First-principles data

crystal, space group, case, method, remark, result, measured
Ta3Nb4, I4/mmm, +0.75% biaxial strain in the (110) plane, r2SCAN+D3(BJ), -, "density of states within about 0.2 eV of the Fermi level 1.407 states/eV per atom; energy relative to the unstrained cell 1.211 meV/atom; mean in-plane stress, positive in tension 1.242 GPa", -
Pd2CdZn6, "P-62m, no. 189", -, GGA-PBEsol, without LO-TO splitting, highest zone-center phonon 202 cm⁻¹, -
InSiCN, "P3m1, no. 156", -, PET-OMAD-S (machine-learned potential), -, volume 13 Å³ per atom, -
Zr2WNi, P4/mmm, -, SevenNet-l3i5 (machine-learned potential), -, shear modulus (Hill average) 25.89 GPa; Young's modulus (Hill average) 73.71 GPa; elastic constant C11 200.4 GPa; elastic constant C12 126.4 GPa; elastic constant C13 149.9 GPa; elastic constant C33 194.5 GPa, -
AgTlGeF6, "P312, no. 149", -1.5% (0001) biaxial strain, r²SCAN, -, lattice constant a 5.797 Å; density 5.176 g/cm³; mean distance to the nearest neighbour 1.984 Å; shortest distance from Ge to its first shell of neighbours 1.807 Å; longest distance from Ge to its first shell of neighbours 1.807 Å; strain normal to the (0001) plane 2.707 %, -
V3Te, "Pm-3m, no. 221", -, r²SCAN, -, density 7.781 g/cm³; mean distance to the nearest neighbour 2.766 Å; lattice constant a 3.912 Å; mean distance from the V site to its 12 nearest neighbours 2.766 Å, -
Cu2CdSnTe4, "I-42m, no. 121", -, evGW0@r2SCAN, -, calculated band gap 0.3 eV, -
KCdClBr2, "P2_1/m, no. 11", cell parameters taken from RbCdClBr2, r2SCAN+D3(BJ)-ATM, -, static dielectric constant 9, -
CdI2-type GeI2, -, "(0001)-plane biaxial strain: +1.5%, cell clamped out of plane", LDA, without LO-TO splitting, highest zone-center phonon 174 cm⁻¹, -
GaY4N5, "Imm2, no. 44", -, GGA-PBEsol, without LO-TO splitting, highest zone-center phonon 591 cm⁻¹, -
ordered Si0.5Ge0.5, "P-6m2, no. 187", -, evGW0@PBEsol, -, calculated band gap 0.9 eV, "Si0.5Ge0.5 (alloy, amorphous): optical gap = 1.43 eV (film, hydrogenated a-Si,Ge:H, about 50 at.% Ge, magnetron sputtered, Tauc plot)"
InCrO2, "R-3m, no. 166", +1% (11-20) biaxial strain, HSE, doubtful, calculated band gap 0.6 eV, -
CsRbLi4Br6, "C2/m, no. 12", cell parameters taken from CsRbLi4Cl6, TPSS, -, calculated smallest direct gap 5.058 eV, -
SrSnP2O8, "P-3, no. 147", -, HSE, -, volume 13 Å³ per atom, "SrSnP2O8 (C2/c): volume = 13.23 Å³/atom (293 K, diffraction)"
MgLu2Ag, "Fm-3m, no. 225", -, OFR2, -, calculated band gap 0.0 eV, -
InAl3P3Sb, P3m1, -, r²SCAN, -, density 3.568 g/cm³; mean distance to the nearest neighbour 2.436 Å; lattice constant a 4.058 Å; lattice constant c 13.40 Å; mean distance from the Al site to its 4 nearest neighbours 2.485 Å, -
Zn2C, "P-3m1, no. 164", -, r2SCAN-L, -, volume 13 Å³ per atom, -
ordered CuIn0.5Ga0.5Te2, "I-4, no. 82", +2.25% (110) biaxial strain, PBEsol+U, -, calculated band gap 0.2 eV, "CuIn0.5Ga0.5Te2 (alloy, I-42d): band gap = 1.27 eV (film, optical absorption)"
ordered Cd0.5Hg0.5S0.5Te0.5, "Pmm2, no. 25", -0.8% (001) biaxial strain, PET-MAD-S 1.6 (machine-learned potential), -, volume 30 Å³ per atom, -
ordered ZrTaSe0.75S0.25, "I4mm, no. 107", cell parameters taken from Ti4Ta4Se3S, rVV10, -, lowest optical phonon at the zone centre (negative if imaginary) 75.70 cm⁻¹, -
Sc4TiNbIn6, "I4/mmm, no. 139", -, HSE, -, volume 21 Å³ per atom, -
ordered PdGe0.2Si0.8, "P4/mmm, no. 123", cell parameters taken from Ru5GeSi4, r²SCAN, doubtful, density of states within about 0.2 eV of the Fermi level 0.276 states/eV per atom, -
Mn2SiMoC4, "P3m1, no. 156", -, mBEEF, -, volume 11 Å³ per atom, -
Zn4LaCd, P4/mmm, -, HSE, -, lowest optical phonon at the zone centre (negative if imaginary) 49.92 cm⁻¹, -
GaSiO3, "P-31m, no. 162", "[0001], [11-20] shear strain component = +1.5%", r²SCAN, -, energy relative to the unstrained cell 0.354 meV/atom; shear stress 0.663 GPa, -
Hf2ZrN4, "C2/m, no. 12", -, LDA, doubtful: it includes the strain energy of another functional's geometry, formation energy -1.9 eV per atom, -
Mg2Ir3Zn3, "Amm2, no. 38", -, LDA, doubtful: it includes the strain energy of another functional's geometry, formation energy -0.2 eV per atom, -
Co3CuN, Pm-3m, -, SOGGA11, -, formation energy -0.1 eV per atom, -
Na2LiInCl6, "R3, no. 146", -, PET-MAD-S 1.6 (machine-learned potential), -, volume 25 Å³ per atom, -
Mg3BeS2Se2, R3m, -, GGA-PBEsol, -, volume 22 Å³ per atom, -
r-BN, R3m, "+3% uniaxial strain along [11-20], other dimensions held", r2SCAN+rVV10, -, "energy relative to the unstrained cell 21.53 meV/atom; uniaxial stress, positive in tension 25.94 GPa", -
L12 TiPt3, "Pm-3m, no. 221", at 8 GPa, HISS+SOC, without LO-TO splitting, highest zone-center phonon 193 cm⁻¹, -